Computed values

Formula  Space group  Case  Theory  Remark  Result  measured
zinc tin oxide ZnSnO2  P4/nmm  -  rev-vdW-DF2  -  formation energy -1.32 eV per atom  -
tungsten palladium germanide WPdGe  P-62m  -  MACE-MPA-0 (machine-learned potential)  -  lowest optical phonon at the zone centre (negative if imaginary) 58.36 cm⁻¹  -
FePS3  C2/m  (001) biaxial strain, ε = -1.2%  optB88-vdW  not the ground state  largest spin moment on one atom 3.251 μB; energy relative to the unstrained cell 2.818 meV/atom; mean in-plane stress, positive in tension -1.909 GPa  unstrained FePS3 (monoclinic layered, C2/m): ordered moment = 4.52 μB (single crystal, for Fe, 2 K, single-crystal neutron diffraction)
Ag-Cu-Sn compound AgCu2Sn  P-6m2  -  r²SCAN  -  density of states within about 0.2 eV of the Fermi level 0.396 states/eV per atom; mean Fermi velocity 9.882 10⁵ m/s  -